Computed values

Task: estimate the G₀W₀@r²SCAN result for γ-Ag2WO4 (single point on the r2SCAN geometry).
Answer: calculated least direct gap 3.85 eV
Measurements on Ag2WO4 (Fd-3m) find a band gap of 3.21 eV (powder, diffuse reflectance).

Task: estimate the r²SCAN+SOC result for Zr3Mn2Pd in P4/mmm.
Answer: magnetic anisotropy constant 0.51 MJ/m³, magnetic anisotropy energy 0.18 meV per magnetic atom, magnetic anisotropy field 2.7 T, magnetic hardness parameter 1.71 and bound on the energy product 43 kJ/m³

Q: What does HSE06+SOC give for the Al0.1875Ga0.8125N–In0.25Al0.75N heterointerface on a (0001) GaN substrate (remark: this method failed a lab check: barrier for holes)?
A: The hole barrier from the first layer into the second is 0.165 eV.

Q: What does r²SCAN+SOC give for CrRu3Si2 in P4/mmm, No. 123?
A: The orbital moments (spins along c, Cr) is -0.003 μB and the orbital moments (spins along a, Cr) is -0.016 μB.

Q: What does r²SCAN+SOC give for BiRuO4 in Cmcm, No. 63?
A: The magnetic anisotropy constant is 0.68 MJ/m³ and the magnetic anisotropy energy is 0.33 meV per magnetic atom.

Q: What does r²SCAN with HSE06 band edges give for tantalum incorporated on the titanium sublattice in rutile TiO2 (in the growth environment that most promotes this defect) (remark: further charges may be stable)?
A: The formation energy with Fermi level at valence band top (charge +1) is -2.96 eV and the formation energy with Fermi level at valence band top (charge 0) is 0.26 eV.

Task: estimate the r²SCAN result for TlLu(CO3)2 in C2/c.
Answer: rms displacement at 298 K (Tl, a) 0.136 Å, rms displacement at 298 K (Tl, b) 0.119 Å, rms displacement at 298 K (Tl, c) 0.182 Å, rms displacement at 298 K (Lu, a) 0.085 Å, rms displacement at 298 K (Lu, b) 0.076 Å and rms displacement at 298 K (Lu, c) 0.105 Å

Task: estimate the r²SCAN result for SrPdP in P-6m2.
Answer: daylight through a 10 nm film 44 %

Q: What does r²SCAN give for Sr3Ru2O9 in P-1, No. 2?
A: The electrons per atom (filled shells, Ru 4d) is 5.4, the band centre from the valence band top (filled shells, Ru 4d) is -5.22 eV, the electrons per atom (filled shells, O 2p) is 4.9 and the band centre from the valence band top (filled shells, O 2p) is -3.25 eV.

Q: What does r²SCAN give for FeAuSn2 in P-3m1, No. 164?
A: The field gradient's asymmetry (Fe) is 0.07, the field gradient Vzz (Au) is -21.7 ×10²¹ V/m², the field gradient's asymmetry (Au) is 0.10, the quadrupole coupling size (Au) is 287 MHz and the highest NQR line (Au) is 144 MHz.

Q: What does r²SCAN give for BaNdNpO6 in P-31c, No. 163 (remark: 4f levels left out)?
A: The formation energy with spin-orbit coupling is -3.158 eV/atom.

Q: What does HSE06 give for Fr2NaCdF6 in Fm-3m, No. 225?
A: The calculated band gap is 0.49 eV.

Task: estimate the r²SCAN result for Nb3V in Fm-3m.
Answer: mean spins with what they induce (V) 1.84 μB

Q: What does r²SCAN+U+rVV10 shifted to the HSE06 gap give for BaMnBr5 in C2/c, No. 15?
A: The onset of direct absorption at 10 per μm is 1.94 eV and the direct absorption at 589 nm is 19 per μm.

Task: estimate the r²SCAN result for CaPd2As2 in I4/mmm, No. 139.
Answer: daylight through a 10 nm film 38 %

Task: estimate the r²SCAN result for the magnesium–silicon complex (Mg_Al–Si_Al) in rhombohedral LaAlO3 in R-3c, No. 167 (remark: a level of Mg_Al–Si_Al may be missing).
Answer: binding energy (positive if they attract) (Mg_Al(-1) + Si_Al(+1) → Mg_Al–Si_Al(0)) 0.29 eV

Q: What does r²SCAN+rVV10 give for K5AuSb2 in R-3m, No. 166?
A: The field gradient Vzz (Au) is -51.3 ×10²¹ V/m², the field gradient's asymmetry (Au) is 0.00, the quadrupole coupling size (Au) is 679 MHz and the highest NQR line (Au) is 339 MHz.

Q: What does r²SCAN give for Sc2Mg2Ti in I4/mmm, No. 139 (remark: The state that began with all its spins parallel has lost its moments, and lies 107 meV per spin above this order in r2SCAN, which is far less than parallel spins do in the model. So its spins don't follow the model, and none of these values can be relied on)?
A: The Neel temperature is 319 K.

Q: What does r²SCAN give for Al9Si2O16(BO3) in Cm, No. 8 (remark: signs depend on the cell's orientation)?
A: The Pockels coefficient (r53) is -0.14 pm/V.

Q: What does r²SCAN with HSE06 band edges give for nitrogen incorporated on the oxygen sublattice in ferroelectric orthorhombic HfO2 (4a site, fractional coordinates 0.13, 0.43, 0.36, growth limit where the defect forms most readily) (remark: further charges may be stable)?
A: The formation energy with Fermi level at valence band top (charge +3) is -2.29 eV, the formation energy with Fermi level at valence band top (charge +2) is -0.93 eV, the formation energy with Fermi level at valence band top (charge +1) is 0.72 eV, the formation energy with Fermi level at valence band top (charge 0) is 2.25 eV and the formation energy with Fermi level at valence band top (charge -1) is 4.55 eV.

Task: estimate the r²SCAN result for inverse spinel NiMn2O4 in Imma, No. 74.
Answer: Curie Weiss temperature -248 K
Experiment gives NiMn2O4 (Fd-3m) a Curie-Weiss temperature of -392 K.

Q: What does r²SCAN+rVV10 with HSE06 band edges give for P63/mmc Nd(0001) on R-3m GeSb2Te4(0001) (remark: this method failed a lab check: a barrier's change between two metals on one substrate; 4f levels left out)?
A: The electron barrier is 0.03 eV and the hole barrier is 0.09 eV.

Q: What does HSE06 give for amorphous AsSbTeS (atomic ratio As:Sb:Te:S = 16:13:11.4:59.6) (remark: a learned potential made the glass; the network and its density may be an artifact of the potential)?
A: The calculated gap without tail states is 2.147 eV.

Task: estimate the r²SCAN+SOC result for positive charge carriers (holes) in CdIn4P4Se in R3m, No. 160 (remark: The undoped crystal's own electrons and holes change the coefficient by 10 μV/K or more up to 10¹⁸ per cm³ at 900 K, and the second set's often at heavier doping and lower temperature too. Those values hang on the gap, and on giving electrons and holes the same relaxation time. r2SCAN usually makes a gap too narrow. HSE06 gives these bands a gap of 1.24 eV).
Answer: highest power factor over relaxation time (900 K) 36 ×10¹⁰ W/(m K² s)